Q: What does r²SCAN give for tantalum-site vanadium in Ta$_2$CrMn$_3$ (space group R$\bar{3}$m, No. 166) (site fraction 1/8) (remark: doubtful)?
A: The DOS near E$_F$ (about ±0.4 eV) is 0.752 states/eV per atom, the electron spin polarization in an energy window around E$_F$ is 25.88 %, the net spin magnetisation per cell is 18.39 μB and the largest on-site spin moment is 2.353 μB.

Q: What does r²SCAN give for Cr substituting for V in Nb2V2C3 (space group C2/m) (16.7% Cr)?
A: The DOS near E$_F$ (about ±0.4 eV) is 0.484 states/eV per atom.

Task: estimate the GGA-PBEsol result for silicon-site titanium (4-fold site) in Pt$_2$Si$_3$ (space group P6$_3$/mmc, No. 194) (site fraction 1/18).
Answer: DOS near E$_F$ (about ±0.4 eV) 0.302 states/eV per atom

Q: What does r²SCAN give for In$_4$Al$_3$GaN$_2$As$_6$ (space group Cm, No. 8)?
A: The DOS near E$_F$ (about ±0.4 eV) is 0.048 states/eV per atom and the ΔE$_{mix}$ vs. Pmm2 In$_2$Al$_2$NAs$_3$ and Pmm2 In$_2$Ga$_2$NAs$_3$ is 0.658 meV/atom.

Task: estimate the r²SCAN result for FePt$_3$ (space group P4/mmm, No. 123).
Answer: DOS near E$_F$ (about ±0.4 eV) 0.700 states/eV per atom and largest on-site spin moment 3.625 μB
In the lab, FePt3 (Pm-3m) shows an ordered moment of 3.3 μB (for Fe, neutron diffraction).

Task: estimate the GGA-PBEsol result for boron-site oxygen in chromium tetraboride (space group Immm, No. 71) (site fraction 1/24).
Answer: DOS near E$_F$ (about ±0.4 eV) 0.229 states/eV per atom

Task: estimate the r²SCAN result for neutral interstitial gold in CoAuIn$_3$ (space group P3m1, No. 156) (simulation box of 30 atoms) (remark: doubtful: the average over energy may be far from the value at the Fermi level itself, and can even change the other way).
Answer: DOS near E$_F$ (about ±0.4 eV) 0.392 states/eV per atom

Q: What does GGA-PBEsol give for iron-site platinum in Fe$_2$Co$_3$Ni$_3$ (space group P$\bar{1}$, No. 2) (site fraction 1/8)?
A: The DOS near E$_F$ (about ±0.4 eV) is 1.171 states/eV per atom, the electron spin polarization in an energy window around E$_F$ is -49.28 %, the net spin magnetisation per cell is 44.73 μB and the largest on-site spin moment is 2.422 μB.